PBE gives C2NbZr (P4/mmm, no. 123) a volume of 12.1 Å³/atom.

PET-OMAD-S (machine-learned potential) predicts that ordered Hf0.5Ti0.5NbCN (P3m1, no. 156) ((1+1) SL) has a volume of 10.7 Å³/atom.

PBEsol predicts that ordered Sn0.5Si0.25Ge0.25C (P-4m2, no. 115) ((1+1) SL) has a volume of 13.3 Å³/atom.

PBE predicts that Ca2MgSi2Sr (Pmc2_1, no. 26) ((1+1) SL) has a volume of 27.0 Å³/atom.

PBEsol gives AgNaO (P-42m, no. 111) ((2+2) SL) a volume of 18.8 Å³/atom. When AgNaO (I-4m2) is measured, the volume is 17.37 Å³/atom (diffraction).

r2SCAN predicts that rocksalt MgS has a volume of 17.5 Å³/atom. Experimentally, MgS (Fm-3m) has a volume of 17.61 Å³/atom (diffraction).

PBE predicts that Co (Fm-3m) has a volume of 10.9 Å³/atom. When it is measured, the volume is 11.17 Å³/atom (diffraction).

PBE predicts that NTi (P6_3/mmc, no. 194) has a volume of 9.6 Å³/atom. Experiment gives NTi (Fm-3m) a volume of 9.49 Å³/atom (diffraction).

MACE-MPA-0 (machine-learned potential) gives BiO6Pb2Ta (Amm2, no. 38) a volume of 17.6 Å³/atom.

PET-OMat-S (machine-learned potential) gives FeSnTi (F-43m, no. 216) a volume of 18.1 Å³/atom. In experiments on it, the volume is 21.14 Å³/atom (diffraction).

PBE gives PbSeSnTe (R3m, no. 160) a volume of 31.6 Å³/atom.

LDA gives ordered CuIn0.5Ga0.5O2 (P-3m1, no. 164) ((1+1) SL) a volume of 12.1 Å³/atom.

PBEsol gives ordered Sr0.5Ca0.5 (Pmmm, no. 47) ((3+3) SL) a volume of 45.9 Å³/atom.

LDA predicts that As2In3P (Imm2, no. 44) has a volume of 26.4 Å³/atom.

PBEsol predicts that ordered Hf0.5Ti0.5H2 (P4/nmm, no. 129) ((2+2) SL) has a volume of 7.7 Å³/atom.

GFN1-xTB (tight binding) predicts that zinc-blende AlP (F-43m) has a volume of 21.5 Å³/atom.

PBEsol gives Ba2O6SnTa (R-3m, no. 166) ((2+2) SL) a volume of 14.9 Å³/atom.

PBE gives C4HfNbTa2V2 (Pm, no. 6) ((1+1) SL) a volume of 12.4 Å³/atom.

r2SCAN gives AgAsK2 (Cmcm, no. 63) a volume of 29.7 Å³/atom. In experiments on AgAsK2 (C2221), the volume is 29.86 Å³/atom (diffraction).

MACE-MPA-0 (machine-learned potential) gives ordered Ta0.5Nb0.5Re (C2/m, no. 12) a volume of 16.3 Å³/atom.

PBEsol gives ordered Hf0.5Ti0.5C (P4/mmm, no. 123) a volume of 11.2 Å³/atom.

MS2 predicts that hexagonal LaBr3 (P63/m) has a volume of 31.5 Å³/atom. In the lab, LaBr3 (P63/m) shows a volume of 30.98 Å³/atom (diffraction).

PBEsol gives tausonite (O3SrTi) a volume of 11.9 Å³/atom. Measurements on it find a volume of 11.91 Å³/atom (diffraction).

PBE predicts that ordered In0.5Ga0.5Sb0.75As0.25 (Pm, no. 6) ((2+2) SL) has a volume of 31.6 Å³/atom.